Compound	Symmetry	System	Theory	Atomic volume [Å³ per atom]	measured
MnP-type NiGe	-	(001) in-plane biaxial strain of +1.5%	GGA-PBE	14	unstrained NiGe (Pnma): volume = 13.40 Å³/atom (diffraction)
LaB2	I4/mmm	-	r²SCAN	19	-
MnO	I4̄m2	(001) in-plane biaxial strain of +0.75%	rigid-ion Morse (force field)	14	unstrained MnO (Fm-3m): volume = 10.97 Å³/atom (diffraction)
ordered Cd₀.₅Hg₀.₅S₀.₅Se₀.₅	Pmm2	-	Stillinger-Weber (force field)	26	-
ordered In₀.₅Ga₀.₅P₀.₅Sb₀.₅	P3m1	-	GGA-PBE	28	-
tetragonal BaTiO3	P4mm	-	PBE+U	13	volume = 12.81 Å³/atom (298 K, diffraction)
BN	Fmm2	-	LDA	9	BN (F-43m): volume = 5.91 Å³/atom (diffraction)
Ca₃In₂As₄	Pnnm	-	GGA-PBEsol	25	-